Calculated properties

At the DFT-LDA level, PbCdS2 [P3m1] shows a computed smallest direct gap of 1.702 eV.

According to HSE06 hybrid DFT, a two-dimensional crystal of GeSb$_{2}$Se$_{2}$Te$_{2}$ (uniaxially strained by +2.25% along a shortest lattice vector, transverse dimensions unchanged) (remark: doubtful: the k-points may have missed a band edge, or a crossing of bands) has an electron affinity of 5.09 eV.

At the rev-vdW-DF2 level, SnI2 [Pnma] shows a hole effective mass (harmonic mean over directions) of 0.977 m_e.

At the r2SCAN meta-GGA level, Sr$_{2}$MnSi$_{2}$O$_{7}$ melilite shows a maximum spin magnetic moment on a single atom of 4.500 μB.

At the PBE+D3(BJ) level, tetragonal silver iodide [P4/nmm] (biaxial ε$_{∥}$ = +3%, (001) plane) shows a computed E$_{gap}$ of 1.25 eV. In the lab, unstrained AgI (P63mc) shows a band gap of 2.8 eV.

At the DFT (PBEsol) level, TiMoRh3Co3 [P-4m2] shows a N(E) within ~0.2 eV of E$_{F}$ of 0.794 states/eV per atom.

According to r2SCAN meta-GGA, Ni$_{2}$Ge (dinickel germanide) [P6$_{3}$/mmc] (at 5 GPa) has a volume of 11.2 Å³ per atom.

At the r2SCAN meta-GGA level, Hf$_{2}$TaNbN$_{4}$ (hafnium tantalum niobium nitride) [P$\bar{6}$m2] shows a computed E$_{gap}$ of 0.00 eV.